First-principles data

| formula | symmetry | case | experiment | functional | remark | result |
|---|---|---|---|---|---|---|
| BeGd2EuO5 | No. 14 | - | - | r²SCAN | - | bulk modulus 152 GPa |
| wurtzite GaAs | No. 186 | - | GaAs (F-43m): surface energy 0.76 J/m² (single crystal, (110) face, double cantilever beam) | r²SCAN+rVV10 | - | flatness of the equilibrium shape 1; share of the equilibrium shape on its main form of face 41 %; mean surface energy of the equilibrium shape 0.828 J/m² |
| CuNd2KS4 | No. 63 | - | - | r²SCAN+rVV10 | 4f levels left out | calculated band gap 1.02 eV |
| Nb2Ta2KO6 | No. 123 | - | - | r²SCAN | - | bulk modulus 214 GPa |
| Cu2HgSiS4 | Pmn21 | neutral S vacancy, S-rich | - | r²SCAN+rVV10 | - | defect formation energy 2.08 eV |
| Ga3MgEu2 | No. 8 | - | - | HSE | the magnetic order is undecided | largest atomic moment 6.97 μB; magnetisation 0.00 T; lead of parallel spins over the best other order -7 meV per magnetic atom |
| CaSe3 | No. 113 | - | - | the study of doping limits (r²SCAN, against HSE06's band edges) | - | n-type doping limit below the conduction-band bottom 0.99 eV |
| EuAl12O19 | P63mc | - | - | r²SCAN | - | energy of formation -3.31 eV/atom |
| Sb2AsS2 | C2/m | - | - | r²SCAN+D4 | - | barrier to sliding 6.13 meV/Å² |
| CaRa3O4 | No. 12 | - | - | r²SCAN | - | energy of formation -2.60 eV/atom |
| eta-Mo4O11 | - | - | - | r²SCAN | - | net moment 0.00 μB/atom |
| Ti3La4O12 | No. 148 | - | band gap 3.95 eV (powder, diffuse reflectance onset) | HSE | - | calculated least direct gap 4.65 eV; density 6.37 g/cm³; energy above competing phases 28 meV/atom |
| V2SiO4 | No. 62 | - | - | r²SCAN | - | volume 10.9 Å³/atom |
| Nb2ZnBa3O9 | No. 65 | - | - | DD-r²SCANH with spin-orbit coupling | - | calculated band gap 3.89 eV |
| CoNiO3 | No. 2 | neutral vacancy on the oxygen sublattice, O-rich limit | - | r²SCAN+U | - | defect formation energy 2.15 eV |
| Ba3Ag4Sn4 | Immm | (114) surface, slab: large | - | r²SCAN | - | adsorption energy of S by r2SCAN -1.59 eV |